## Cu3Te2 (P4mm, tetragonal)
DFT (PBE) results
volume: 20.0 Å³/atom

## HfTiC2 (P-6m2)
DFT-LDA results
volume: 10.8 Å³/atom

## α-Al
EAM (force field) results
volume: 16.6 Å³/atom
observed: volume = 16.41 Å³/atom (diffraction)

## Cr2RhCo (Fm-3m, cubic)
DFT (PBEsol) results
volume: 12.2 Å³/atom

## Mg4S2TeSe (R3m, rhombohedral), 2:2 superlattice
SevenNet-0 (machine-learned potential) results
volume: 26.7 Å³/atom

## wurtzite HgSe
optB88-vdW results
volume: 29.6 Å³/atom
observed: HgSe (F-43m): volume = 27.98 Å³/atom (diffraction)

## Mo (Im-3m)
DFT (PBEsol) results
volume: 15.4 Å³/atom
observed: volume = 15.57 Å³/atom (diffraction)

## InAlP2 (P-4m2)
GFN1-xTB (tight binding) results
volume: 23.8 Å³/atom

## NbMoSe2S2 (Pm, monoclinic), 2:2 superlattice
optB88-vdW results
volume: 20.4 Å³/atom

## TaMoW6 (R-3m, rhombohedral), 2:2 superlattice
PET-OMAD-S (machine-learned potential) results
volume: 15.9 Å³/atom

## A15 Mo3Si
DFT-LDA results
volume: 14.2 Å³/atom
observed: volume = 14.61 Å³/atom (diffraction)

## PdIrCo2Si4 (Pm, monoclinic), 2:2 superlattice
PET-OMat-S (machine-learned potential) results
volume: 13.2 Å³/atom

## SnHfO4 (Cmmm, orthorhombic)
DFT (PBE) results
volume: 12.7 Å³/atom

## HgZnSeS (P3m1, trigonal), 3:3 superlattice
MACE-MPA-0 (machine-learned potential) results
volume: 25.3 Å³/atom

## V2TaNbO8 (P-4m2, tetragonal), 1:1 superlattice
CHGNet 0.3.0 (machine-learned potential) results
volume: 12.8 Å³/atom

## FeCoPt2Pd2Ni2 (Pmmm, orthorhombic), 2:2 superlattice
DFT (PBE) results
volume: 13.5 Å³/atom

## SnGeSe2 (Cmc21, orthorhombic)
DFT (PBEsol) results
volume: 24.5 Å³/atom

## Ta2Nb4C3N3 (Pc, monoclinic), 2:2 superlattice
DFT (PBE) results
volume: 11.2 Å³/atom

## CdZnSe2 (P-4m2, tetragonal)
MACE-MPA-0 (machine-learned potential) results
volume: 26.8 Å³/atom

## MnFeNi (I4mm, tetragonal)
MEAM (force field) results
remark: not the ground state
volume: 11.8 Å³/atom

## CuTaO3 (R-3c)
DFT-LDA results
volume: 10.7 Å³/atom

## ScNb (P-3m1), 4 + 4 superlattice
DFT (PBE) results
volume: 21.3 Å³/atom

## Ga2AlInN2As2 (P3m1), 1 + 1 superlattice
DFT (PBEsol) results
volume: 17.6 Å³/atom

## zinc-blende SiGe
DFT (PBE) results
volume: 21.9 Å³/atom

## Mn2Ni2SeSTe2 (P3m1), 1 + 1 superlattice
DFT-LDA results
volume: 16.7 Å³/atom

## CsSnP (P63mc)
LAK results
volume: 35.5 Å³/atom

## Ba2Sr2TeSe3 (P4mm), 2 + 2 superlattice
PET-OMat-S (machine-learned potential) results
volume: 36.4 Å³/atom

## MoNi3 (Pmmn, orthorhombic)
DFT (PBEsol) results
volume: 11.4 Å³/atom
observed: volume = 11.90 Å³/atom (diffraction)

## VTaC2 (R-3m)
SevenNet-l3i5 (machine-learned potential) results
volume: 10.2 Å³/atom

## Ti4Al2BiSb (Pmm2, orthorhombic), 2:2 superlattice
DFT-LDA results
volume: 17.5 Å³/atom

## BaSrCuO2Te (P4/mmm), 2 + 2 superlattice
DFT (PBE) results
volume: 21.6 Å³/atom

## Mo2Ni2Cu2AlIr (Pmmm, orthorhombic), 2:2 superlattice
DFT (PBEsol) results
volume: 12.8 Å³/atom